First-principles data

formula  symmetry  case  theory  result  measured
Al5P3As2  R3m  on the lattice of Ga5P3As2  DFT (PBE)  average nearest-neighbor distance ⟨d_NN⟩ 2.408 angstrom; mean bond length between the Al site and its 4 nearest neighbours 2.426 angstrom  -
BaPd2SbBi  Pmm2  -1.2% biaxial strain in the (001) plane  DFT (PBE)  maximum first-shell bond length around palladium 2.816 angstrom; out-of-plane strain ε_⊥ for the (001) orientation 1.387 %  -
ZnLu2S4  Fd-3m  -  PET-OMAD-S (machine-learned potential)  lowest zone-centre optic mode frequency (negative when imaginary) 49.15 cm^-1  -
tetragonal CdPbSe3Sn  I4mm, tetragonal  on the lattice of PbSnCdS3  DFT (PBEsol)  calculated band gap E_g 0.0 eV  -
tetragonal CuO  P4_2/mmc, tetragonal  -3% biaxial strain in the (001) plane  optB86b-vdW  D(E) averaged from about 0.2 eV below to about 0.2 eV above E_F 0.587 states/eV per atom; average v_F 2.807 10⁵ m/s  -
rhombohedral PbSSeSn  R3m, rhombohedral  +1.6% biaxial strain in the (0001) plane  DFT (PBEsol)  cell length a 4.254 angstrom; cell length c 20.15 angstrom; theoretical density 6.891 g/cm3; average nearest-neighbor distance ⟨d_NN⟩ 2.941 angstrom; smallest first-neighbour distance of selenium 2.985 angstrom; maximum first-shell bond length around selenium 3.048 angstrom  -
ε-H2Ti  I4/mmm, tetragonal  -  SevenNet-l3i5 (machine-learned potential)  bulk modulus B 160 GPa  bulk modulus 142 GPa (powder, synchrotron X-ray diffraction to 90 GPa)
orthorhombic ordered Sn0.5Si0.5O2  Cmmm, orthorhombic  -  DFT (PBEsol)  theoretical density 5.862 g/cm3; average nearest-neighbor distance ⟨d_NN⟩ 1.839 angstrom; cell length a 6.276 angstrom; lattice constant b 6.437 angstrom; cell length c 2.956 angstrom; mean bond length between the Sn site and its 6 nearest neighbours 2.040 angstrom  -